{"compound": "monoclinic Li3NiCoMnO6", "space_group": "C2", "method": "rVV10", "a [Å]": 5.024, "length of lattice vector b [Å]": 8.698, "c-axis lattice parameter [Å]": 5.032, "unit cell parameter beta [deg]": 109.57}
{"compound": "CsLaP4O12", "space_group": "P21", "measured": "volume = 16.23 Å³/atom (293 K, diffraction)", "method": "DFT (PBEsol)", "cell volume per atom [Å³ per atom]": 16.4}
{"compound": "cubic Tl3TaS4", "space_group": "I-43m", "method": "r²SCANh", "ΔH_f [eV per atom]": -0.84}
{"compound": "tetragonal Ni3P (trinickel phosphide)", "space_group": "I-4", "system": "on the r2SCAN structure", "method": "RPA", "cohesive energy E_coh [eV per atom]": 4.39}
{"compound": "CsCl-type CsI", "space_group": "Pm-3m", "measured": "C44 = 6.2 GPa (single crystal, 298 K, adiabatic)", "method": "AM05", "elastic stiffness coefficient c33 [GPa]": 21.1, "elastic stiffness coefficient c44 [GPa]": 4.2, "elastic stiffness coefficient c66 [GPa]": 4.2}
{"compound": "α-Sb5O7I", "method": "r²SCAN0", "ΔH_f [eV per atom]": -1.29}
{"compound": "lillianite (Pb3Bi2S6)", "measured": "volume = 25.89 Å³/atom (diffraction)", "method": "HSE06+D3", "cell volume per atom [Å³ per atom]": 24.8}
{"compound": "spinel cadmium dichromium tetraoxide", "space_group": "Fd-3m", "method": "revPBE", "ΔH_f [eV per atom]": -1.61}
{"compound": "cubic silver(I) phosphate", "measured": "volume = 13.68 Å³/atom (diffraction)", "method": "r²SCAN0", "cell volume per atom [Å³ per atom]": 13.6}
{"compound": "CsCl-type LaAg", "space_group": "Pm-3m", "measured": "C11 = 60.3 GPa (270 K, elastic constant measurement), C12 = 43.2 GPa (270 K, elastic constant measurement)", "method": "DFT-LDA", "shear modulus (isotropic average) [GPa]": 14.1, "E (polycrystalline average) [GPa]": 39.5, "isotropic Poisson's ratio": 0.399, "elastic stiffness coefficient c11 [GPa]": 73.0, "elastic stiffness coefficient c12 [GPa]": 60.7, "elastic stiffness coefficient c13 [GPa]": 60.7}
{"compound": "CdI2-type GeI2", "space_group": "P-3m1", "measured": "GeI2 (P-6m2): volume = 32.94 Å³/atom (diffraction)", "method": "r²SCANh", "cell volume per atom [Å³ per atom]": 37.6}
{"compound": "monoclinic KAsSe2", "space_group": "Cc", "method": "BLYP", "a [Å]": 8.135, "length of lattice vector b [Å]": 11.768, "c-axis lattice parameter [Å]": 13.275, "unit cell parameter beta [deg]": 107.52}